[DFT (PBEsol)] MgZnTe2 (P-4m2), +0.5% biaxial strain in the (100) plane (remark: without LO-TO splitting): highest-frequency Γ mode without LO–TO splitting = 274 1/cm
[Stillinger-Weber (force field)] rhombohedral ordered CdS₀.₂Se₀.₆Te₀.₂ (R3m, rhombohedral) (remark: without LO-TO splitting): highest-frequency Γ mode without LO–TO splitting = 351 1/cm
[PET-OMAD-S (machine-learned potential)] orthorhombic SnSr₃Se₄ (Cmmm, orthorhombic) (remark: without LO-TO splitting): highest-frequency Γ mode without LO–TO splitting = 162 1/cm
[HSE06 hybrid DFT] monoclinic ScNbO₄ (scandium niobate) (C2/m, monoclinic), +2.4% biaxial strain in (001), no Poisson relaxation (remark: without LO-TO splitting): highest-frequency Γ mode without LO–TO splitting = 862 1/cm
[MACE-MPA-0 (machine-learned potential)] BaLuTe2 (R-3m) (remark: without LO-TO splitting): highest-frequency Γ mode without LO–TO splitting = 117 1/cm
[r2SCAN meta-GGA] SrSnF6 (P312) (remark: without LO-TO splitting): highest-frequency Γ mode without LO–TO splitting = 589 1/cm
[r2SCAN meta-GGA] Ga4BAs5 (I-4m2), -1% uniaxial strain along [100] (remark: without LO-TO splitting): highest-frequency Γ mode without LO–TO splitting = 579 1/cm
[r2SCAN meta-GGA] rhombohedral PbPtF₆ (R-3, rhombohedral) (remark: without LO-TO splitting): highest-frequency Γ mode without LO–TO splitting = 591 1/cm
[DFT-LDA] rhombohedral Sb₂S₂Se (R-3m, rhombohedral), -2.25% biaxial strain in (0001), no Poisson relaxation (remark: doubtful: it relaxed to a cell whose proportions differ from the given one's by over 8%; without LO-TO splitting): highest-frequency Γ mode without LO–TO splitting = 296 1/cm
[DFT (PBEsol)] rhombohedral WTa₄ (R-3m, rhombohedral), uniaxial ε_[11-20] = -4.5%, ε_⊥ = 0 (remark: without LO-TO splitting): highest-frequency Γ mode without LO–TO splitting = 193 1/cm
[AM05] cubic Rb₂SiH₆ (Fm-3m, cubic) (remark: without LO-TO splitting): highest-frequency Γ mode without LO–TO splitting = 1740 1/cm; vs lab value: highest zone-centre phonon 1742 cm⁻¹ (powder, Raman)
[DFT (PBEsol)] rhombohedral ScTlF₆ (R-3, rhombohedral), uniaxial strain ∥ [0001]: +3.6% (remark: without LO-TO splitting): highest-frequency Γ mode without LO–TO splitting = 574 1/cm
[PET-OMat-S (machine-learned potential)] orthorhombic AlCo₃W₂ (Cmmm, orthorhombic), (001) biaxial strain, ε = -3.6% (remark: without LO-TO splitting): highest-frequency Γ mode without LO–TO splitting = 440 1/cm
[rigid-ion Morse (force field)] monoclinic Gd₂Si₂O₇ (gadolinium pyrosilicate) (C2/m, monoclinic) (remark: without LO-TO splitting): highest-frequency Γ mode without LO–TO splitting = 977 1/cm
[DFT (PBEsol)] rhombohedral Y₂B (R-3m, rhombohedral) (remark: without LO-TO splitting): highest-frequency Γ mode without LO–TO splitting = 437 1/cm
[r2SCAN meta-GGA] cubic TiMo (Pm-3m, cubic) (remark: without LO-TO splitting): highest-frequency Γ mode without LO–TO splitting = 247 1/cm
[PET-OMAD-S (machine-learned potential)] Mo3CuAl4 (P4/mmm) (remark: without LO-TO splitting): highest-frequency Γ mode without LO–TO splitting = 370 1/cm
[SOGGA] Ra2LaAsO6 (Fm-3m) (remark: without LO-TO splitting): highest-frequency Γ mode without LO–TO splitting = 706 1/cm
[DFT-LDA] Si2SSe3 (C2) (remark: without LO-TO splitting): highest-frequency Γ mode without LO–TO splitting = 507 1/cm
[DFT (PBEsol)] cubic LaAgMgCa (F-43m, cubic) (remark: without LO-TO splitting): highest-frequency Γ mode without LO–TO splitting = 210 1/cm
[PET-OMat-S (machine-learned potential)] orthorhombic Ru₃CN₂ (Amm2, orthorhombic) (remark: without LO-TO splitting): highest-frequency Γ mode without LO–TO splitting = 681 1/cm
[DFT (PBEsol)] Nb4WCr (P4/mmm) (remark: without LO-TO splitting): highest-frequency Γ mode without LO–TO splitting = 260 1/cm
[r2SCAN meta-GGA] LaAuPd2 (R3m) (remark: without LO-TO splitting): highest-frequency Γ mode without LO–TO splitting = 189 1/cm
[r2SCAN meta-GGA] rhombohedral ZnS (zinc(II) sulfide) (R3m, rhombohedral), in the unit cell of ZnSe (remark: without LO-TO splitting): highest-frequency Γ mode without LO–TO splitting = 280 1/cm; vs lab value: unstrained ZnS (F-43m): highest zone-centre phonon 276.9 cm⁻¹ (inelastic neutron scattering at room temperature)
[PET-OMat-S (machine-learned potential)] rhombohedral BiZn₃Ca₃P₂H₃ (R3, rhombohedral) (remark: without LO-TO splitting): highest-frequency Γ mode without LO–TO splitting = 1241 1/cm
[HSE06 hybrid DFT] BaSrSi4 (F-43m) (remark: without LO-TO splitting): highest-frequency Γ mode without LO–TO splitting = 418 1/cm
[PET-OMat-S (machine-learned potential)] tetragonal InAu₅P (P4/mmm, tetragonal) (remark: without LO-TO splitting): highest-frequency Γ mode without LO–TO splitting = 177 1/cm
[DFT (PBEsol)] HfRu2Sb2 (I4/mmm) (remark: without LO-TO splitting): highest-frequency Γ mode without LO–TO splitting = 281 1/cm
[r2SCAN meta-GGA] monoclinic RbPBr₆ (C2/m, monoclinic), (001) biaxial strain, ε = -1.5% (remark: without LO-TO splitting): highest-frequency Γ mode without LO–TO splitting = 356 1/cm
[EAM (force field)] MoSi2-type AlAu₂, uniaxial strain ∥ [110]: +0.8% (remark: without LO-TO splitting): highest-frequency Γ mode without LO–TO splitting = 227 1/cm
[DFT (PBEsol)] hexagonal GaHf₄GeC₂ (P-6m2, hexagonal) (remark: without LO-TO splitting): highest-frequency Γ mode without LO–TO splitting = 607 1/cm
[HSE06 hybrid DFT] orthorhombic MnTi₃ (Immm, orthorhombic) (remark: without LO-TO splitting): highest-frequency Γ mode without LO–TO splitting = 299 1/cm